TiPtS2Se2 (P-3m1), -0.75% biaxial strain in the (11-20) plane | rVV10 | ΔE vs. the undeformed cell: 0.665 meV/atom | mean biaxial stress (tension positive): -0.681 GPa
tetragonal TiCaO3 (I4/mcm), [110] axis strained uniaxially by -0.75% | DFT (r2SCAN) (remark: doubtful) | conduction-band effective mass: 0.85 m0
Pb2OSe (P4/nmm) | DFT (r2SCAN) | formation energy: -0.79 eV atom⁻¹
ordered Sn0.25Ge0.5Si0.25O2 (Cmmm), [010] axis strained uniaxially by -1.6% | DFT-PBEsol | calculated bandgap: 1.83 eV
Zn2SrO3 (Immm) | MGGAC | hole effective mass (harmonic mean over directions): 1.066 m0
ordered Sr3Si0.5Ge0.5O (P4/mmm) | DFT-PBEsol | formation energy: -1.42 eV atom⁻¹
Tl2TaTi3C2 (P3m1), at 6 gigapascals | MACE-MPA-0 (machine-learned potential) | atomic volume: 15.2 A^3/atom
V5Ta (P-3m1) | PET-OMat-S (machine-learned potential) | atomic volume: 14.3 A^3/atom
Ga5Al3Se5S3 (P3m1) | HSE06+D3 | atomic volume: 24.0 A^3/atom
PbAl2BaO6 (R-3) | DFT (r2SCAN) | conduction-band effective mass: 0.51 m0
BiAuPbSe3 (P2_1/m) | PET-OMat-S (machine-learned potential) | atomic volume: 28.9 A^3/atom
CdPb4S2Se3 (R3m) | DFT-PBEsol | hole effective mass (harmonic mean over directions): 0.204 m0
delta-GaSe (P63mc), +2.4% uniaxial strain along [1-100] | rev-vdW-DF2 | atomic volume: 25.3 A^3/atom; vs expt.: unstrained GaSe (P63mc): volume 24.41 Å³/atom (diffraction)
C20H28F2O4 (P2_1/c) | HSE06+D3(BJ) | calculated bandgap: 5.34 eV
AuPdSi4 (P4/mmm) | MS-B86bl | formation energy: 0.06 eV atom⁻¹
Nb2CrTiC4 (C2/m) | DFT (r2SCAN) | density of states N(E) averaged over approximately E_F ± 0.2 eV: 0.259 states/eV per atom | spin polarisation near the Fermi level: -13.09 % | maximum local spin moment: 2.256 Bohr magnetons